InHgCsCl6 (P312, #149) was studied in DFT-HSE06, where its calculated smallest direct gap equals 4.213 eV. ScMgNO (P4/mmm, #123) (at p = 2.5 GPa) was studied in DFT (LDA), where its calculated smallest direct gap equals 0.674 eV. TlGeGaF6 (P3, #143) (keeping the TlSnGaF6 lattice) was studied in DFT-r2SCAN (remark: doubtful), where its calculated smallest direct gap equals 5.122 eV. NaGeAs (P63mc, #186) was studied in r2SCANh, where its calculated smallest direct gap equals 1.400 eV. AlAuSe2 (P42/m, #84) (keeping the AgAlSe2 lattice) was studied in DFT-HSE06, where its calculated smallest direct gap equals 4.079 eV. Within DFT-HSE06, Rb2SeBr4 (I4/mmm, #139) (under biaxial strain of -1% in the (110) plane) is found to have a calculated smallest direct gap of 2.959 eV. HgCd3STe3 (P3m1, #156) was studied in DFT-r2SCAN, where its calculated smallest direct gap equals 0.247 eV. Within DFT-HSE06, NbBaNO2 (P4mm, #99) is found to have a calculated smallest direct gap of 3.258 eV. Within CAM-B3LYP, GeSi3 (Pmma, #51) (ε = +2% along [100], all other strain components zero) is found to have a calculated smallest direct gap of 3.664 eV. Within DD-r2SCANH+SOC, Tl2Li2STe3 (C2, #5) (+1% biaxial (001) strain at constant perpendicular cell length) is found to have a calculated smallest direct gap of 1.360 eV. Within mBEEF, NaO (sodium peroxide) (P63/mmc, #194) is found to have a calculated smallest direct gap of 2.542 eV. Ag2Y2Sr3O5Se2 (I4/mmm, #139) was studied in DD-RSH-CAM, where its calculated smallest direct gap equals 2.806 eV. MgNaRbSe2 (I-4m2, #119) (keeping the RbNaCdSe2 lattice) was studied in DFT-r2SCAN, where its calculated smallest direct gap equals 2.775 eV. Within N12-SX, cubic sodium antimonide is found to have a calculated smallest direct gap of 0.912 eV. In the lab, Na3Sb (hexagonal, P63/mmc) shows a band gap of 1.1 eV (n-type photocathode). Within evGW0@r2SCAN, Al4GaN5 (I4/m, #87) (uniaxial [001] strain of +0.5%) is found to have a calculated smallest direct gap of 5.701 eV. Within HSE12+SOC, Bi4O7 (P-1) (+1% biaxial strain in the (001) plane) is found to have a calculated smallest direct gap of 2.651 eV. Experiment gives unstrained Bi4O7 (P-1) a band gap of 1.89 eV (optical gap quoted from earlier work). GeSn3O8 (C2/m, #12) was studied in DFT (LDA), where its calculated smallest direct gap equals 1.148 eV. chalcopyrite magnesium germanium phosphide was studied in MS1, where its calculated smallest direct gap equals 1.993 eV. Experiment gives MgGeP2 (sphalerite, F-43m) a band gap of 2.0 eV. CdSe (cadmium selenide) (P3121, #152) was studied in rMS-RPBEl, where its calculated smallest direct gap equals 0.453 eV. Experiment gives CdSe (α, P63mc) a band gap of 1.74 eV (298 K). Within DFT-HSE06, AlGa3P2Sb2 (Cmm2, #35) (keeping the Ga3AlP2As2 lattice) is found to have a calculated smallest direct gap of 0.978 eV. Within DFT-r2SCAN, GaBNP (P3m1, #156) (at p = 6 GPa) is found to have a calculated smallest direct gap of 0.877 eV. InAl4P4Sb (R3m) was studied in DFT-HSE06, where its calculated smallest direct gap equals 1.471 eV. Within vdW-DF3-opt1, RuAsSe (P21/c, #14) is found to have a calculated smallest direct gap of 0.940 eV. Au2HPS4 (P1) (+2% biaxial strain in the (001) plane) was studied in SOGGA11-X, where its calculated smallest direct gap equals 5.046 eV. Within DFT (LDA), CdAs2O6 (cadmium metaarsenate) (P-31m, #162) is found to have a calculated smallest direct gap of 2.887 eV. In4Se5S (Cm, #8) (uniaxial [010] strain of +1.2%) was studied in SOGGA11, where its calculated smallest direct gap equals 0.992 eV. Within HSE03, chalcopyrite silver indium selenide (I-42d, #122) (uniaxial [110] strain of -3%) is found to have a calculated smallest direct gap of 0.824 eV. Measurements on unstrained AgInSe2 (I-42d) find a band gap of 1.2 eV (powder, optical band gap). Within LDA (VWN), SnInNaF6 (P312, #149) (under biaxial strain of +1% in the (0001) plane) is found to have a calculated smallest direct gap of 3.465 eV. Within DFT-HSE06, Sn2Ge2STe2Se (Pm, #6) is found to have a calculated smallest direct gap of 1.011 eV. Within sX-LDA, Ge3Si (R3m, #160) is found to have a calculated smallest direct gap of 0.687 eV. orthorhombic antimony selenide (Pnma, #62) (uniaxial [001] strain of -1%) was studied in HSE06+D3, where its calculated smallest direct gap equals 1.405 eV, its energy relative to the unstrained cell equals 0.294 meV/atom and its uniaxial stress, positive in tension equals -0.305 GPa. Experiment gives unstrained Sb2Se3 (orthorhombic, Pnma) a smallest direct gap of 1.17 eV (298 K). Within DFT-HSE06, sphalerite (zinc sulfide) (under biaxial strain of +1.6% in the (110) plane) is found to have a calculated smallest direct gap of 3.115 eV, an energy relative to the unstrained cell of 3.993 meV/atom and a mean in-plane stress, positive in tension of 2.220 GPa. In the lab, unstrained ZnS (sphalerite, F-43m) shows a band gap of 3.6 eV.